First-principles data

Compound; Symmetry; Case; Theory; Remark; Result; experimental value
C3H3BrN2O3; P21/m, no. 11; (100) in-plane biaxial strain of -0.5%; rVV10; -; electron effective mass 4.19 m_e; -
GaSb3S3Te3; Pm, no. 6; uniaxial [010] strain of -0.5%; r²SCAN+D3(BJ); -; theoretical band gap 0.0 eV; -
trizinc diantimonide (Zn3Sb2); C2/m, no. 12; under biaxial strain of +2.4% in the (010) plane, other dimensions fixed; PBEsol; doubtful: the average over energy may be far from the value at the Fermi level itself, and can even change the other way; density of states within about 0.2 eV of the Fermi level 0.040 states/eV per atom; -
InSeCl7; P1, no. 1; -; PET-MAD-S 1.6+D3(BJ) (machine-learned potential); -; volume 28 Å³/atom; -
Co4Mn2GeSb; P4/mmm, no. 123; -; HSE06; -; theoretical band gap 0.0 eV; -
Ca3SiN3; R-3, no. 148; at the lattice parameters of Sr3SiN3; HSE06; -; "mean distance to the nearest neighbour 2.077 Å; mean distance from the Ca site to its 5 nearest neighbours 2.628 Å"; -
RuAl3; P63/mmc; -; PET-MAD-S 1.6 (machine-learned potential); -; volume 15 Å³/atom; -
Cr2Ti2HfN5; R3m, no. 160; R3m site ordering, fraction of unlike pairs = 10%; PBEsol; not the ground state; "density 7.934 g/cm³; mean distance to the nearest neighbour 2.090 Å; lattice constant a 3.014 Å; lattice constant c 71.54 Å"; -
HfAg2Rb2Te4; C2/m, no. 12; -; HSE06; -; theoretical smallest direct gap 0.445 eV; -
Mo2Au2O7; P-1, no. 2; -; HSE06; -; "theoretical smallest direct gap 2.003 eV; hole mass (harmonic mean over directions) 2.226 m_e"; -
RhRuHf6; I4/mmm, no. 139; -; r²SCAN; -; volume 19 Å³/atom; -
silver indium selenide (AgInSe2); R-3m, no. 166; -; MS1; -; density of states within about 0.4 eV of the Fermi level 0.291 states/eV per atom; -
C14H18Br2At2N2; P-1; -; LDA; -; theoretical band gap 2.3 eV; -
HfTiMo2Si4; Pmm2; -; AM05; -; density of states within about 0.2 eV of the Fermi level 0.459 states/eV per atom; -
ZrCaP2O8; C2/m, no. 12; -; r²SCAN0; -; theoretical smallest direct gap 6.793 eV; -
IrCu5; P4/mmm; -; HSE06; -; formation energy 0.1 eV/atom; -
B20 MnSi; P213; -0.5% biaxial strain in the (110) plane; CHGNet 0.3.0 (machine-learned potential); -; volume 11 Å³/atom; unstrained MnSi (P213): volume 11.82 Å³/atom (diffraction)
MgPb4Se5; R-3m; -; HSE06; -; formation energy -0.7 eV/atom; -
silver bifluoride (AgHF2); P63/mmc, no. 194; -; GLLB-SC; doubtful: the differences between the cells may be largely numerical noise or rounding; hole mass (harmonic mean over directions) 6.176 m_e; -
Cu2CoSiSe4; Pmn21; -; MACE-MPA-0 (machine-learned potential); not the ground state; formation energy -0.2 eV/atom; -
L10 PtNi; P4/mmm, no. 123; (100) in-plane biaxial strain of -1.2%; WC; -; "density of states within about 0.2 eV of the Fermi level 1.607 states/eV per atom; mean Fermi velocity 3.059 10⁵ m/s; spin polarisation near the Fermi level -27.95 %; largest spin moment on one atom 0.583 μB"; unstrained Ni0.5Pt0.5 (alloy, Fm-3m): ordered moment 0.28 μB (for Ni, magnetic diffuse neutron scattering)
IrCoSb2O8; P-1, no. 2; (010) in-plane biaxial strain of -0.75%; PBEsol+DMFT; -; "largest lasting moment of a d shell in the paramagnet 0.161 μB; largest instantaneous moment of a d shell 1.250 μB; mass enhancement of the quasiparticles 1.076"; -
NiFe7; Pmmm, no. 47; (001) in-plane biaxial strain of -1.5%; optPBE-vdW; -; magnetic moment 2.2 μB/atom; -
PtCo2; Cmcm, no. 63; ↑↑ spin arrangement; mBEEF; -; volume 12 Å³/atom; -
Mo2AgLuO8; P-3m1, no. 164; at a pressure of 20 GPa; HSE06; -; theoretical band gap 4.0 eV; Mo2AgLuO8 (scheelite-type, I41/a) at ambient pressure: band gap 3.08 eV
SbAl3N2P2; P3m1, no. 156; -; MS-B86bl; -; density of states within about 0.2 eV of the Fermi level 0.179 states/eV per atom; -
Pt3GeS4; Pmm2, no. 25; -; r²SCAN+rVV10; -; volume 19 Å³/atom; -
MoNb2TiO6; R3, no. 146; -; PBEsol; -; magnetic moment 0.2 μB/atom; -
GaNbHf2; Cmcm, no. 63; at the lattice parameters of Hf2NbAl; r²SCAN; -; "mean distance to the nearest neighbour 2.877 Å; mean distance from the Ga site to its 12 nearest neighbours 3.022 Å"; -
Ta2Ge; I4/mcm; -; BEEF-vdW; -; density of states within about 0.2 eV of the Fermi level 0.593 states/eV per atom; -
ordered In0.8Ga0.2Sb; I-4, no. 82; -; OFR2; doubtful: it includes the strain energy of another functional's geometry; formation energy -0.2 eV/atom; -
NbScSr2O6; I4/m, no. 87; -; MACE-MPA-0 (machine-learned potential); -; volume 14 Å³/atom; -